Computed values

Compound; Symmetry; Case; experimental value; Method; Remark; Computed energy band gap [eV]
WMoSe4; -; sheet; -; DFT-PBEsol; -; 1.46
Rb2CaH4; I4/mmm; -2% biaxial strain in the (110) plane; -; HSE06@PBE; -; 4.47
Ge3Si3N8; Pm; -0.8% biaxial strain in the (001) plane; -; DFT-r2SCAN; -; 3.97
YLiPCl; R3m, No. 160; +2.25% (0001) biaxial strain; -; GW (G₀W₀@PBE); -; 3.04
WLaSrRbO6; F-43m, No. 216; -; -; revPBE; -; 2.57
In3GaSe4; P3m1; -1% uniaxial strain along [11-20]; -; HSE06@PBE; -; 1.06
AlIn3O6; R3; -; -; r2SCANh; -; 3.44
alpha-AlLiO2; -; -; -; HSE06@PBE; -; 8.01
tetragonal Ru2Si3; -; -0.75% (001) biaxial strain; unstrained Ru2Si3 (high-temperature, P-4c2): band gap 0.44 eV (thermal gap); DFT-PBEsol; -; 0.41
rhombohedral BaTiO3; R3m; -; BaTiO3 (perovskite, P4mm): band gap 3.3 eV (approximate); DFT (LDA); -; 2.07
V2WMoS8; Pmm2; -1.6% biaxial strain in the (010) plane; -; PBE+D3(BJ); -; 0.00
GeSb2STe3; -; isolated sheet, uniaxially strained by -0.8% along a shortest lattice vector; -; DFT-HSE06; -; 0.47
B20 MnSi; P213; +1% uniaxial strain along [110]; unstrained MnSi (P213): band gap 0 eV (a metal, no gap); DFT-PBEsol; -; 0.00
ordered Ta0.25Nb0.75P; P1, No. 1; P1 atomic arrangement with 38% mixed pairs; -; DFT-PBE; -; 0.00
VB; Fm-3m, No. 225; -2.25% axial strain in the [110] direction; unstrained VB (Cmcm): band gap 0 eV (metallic, no gap); AM05; -; 0.00
TiO2-II; Pbcn; -; TiO2 (Pbcn): optical gap 3.18 eV (nanostructure, roughly, taken as an indirect gap, at an unstated temperature, by EELS and diffuse reflectance, on a nanocrystalline powder); DFT-PBEsol; -; 2.64
nitratine (NaNO3); R-3c; +1% uniaxial strain along [11-20]; -; DFT-PBE; -; 2.80
PbSi7C8; P3m1, No. 156; in the GeSi7C8 lattice; -; DFT-PBE; doubtful: the gap is so narrow that the bands may be crossed or inverted; 0.14
Zn2As2O7; C2/m, No. 12; +1% axial strain in the [010] direction; -; PBE+D3; -; 2.20
zinc-blende SiC; -; -; band gap 2.4 eV (cubic 3C zincblende); rSCAN; -; 1.74
ordered Hf0.5Ti0.5Si2; Amm2, No. 38; +2.4% axial strain in the [100] direction; -; DFT-PBEsol; -; 0.00
BiInAuNi3; P3m1, No. 156; -; -; DFT-PBE; -; 0.00
Li2Br3; R-3c, No. 167; under 8 GPa pressure; -; r2SCAN+D4; -; 0.00
YIn3Sc4N8; Pm, No. 6; -; -; PBE0; -; 2.77
BAlAsSb; Pmm2, No. 25; +1.5% axial strain in the [010] direction; -; DFT (LDA); -; 0.00
ordered AgTa0.5Nb0.5O3; R3, No. 146; +2.4% (0001) biaxial strain; -; HSE06@PBE; -; 3.79
LaHF; F-43m; at 12 GPa; -; DFT-PBEsol; -; 0.00
Al2B2N3P; Pmm2; -; -; DFT-r2SCAN; -; 0.00
ordered In0.5Ga0.5S0.125Se0.875; P3m1, No. 156; under 8 GPa pressure; -; HSE06@PBE; -; 1.18
Li2Au3Cl6; C2/m; at 1.5 GPa; -; revTPSS; -; 0.00
Zr5HfN6; C2/m, No. 12; +1.5% (010) biaxial strain; -; DFT-PBEsol; -; 0.00
ordered Sn0.5Ge0.5; F-43m, No. 216; -1.5% biaxial strain parallel to (110), zero out-of-plane strain; -; LAK; -; 0.00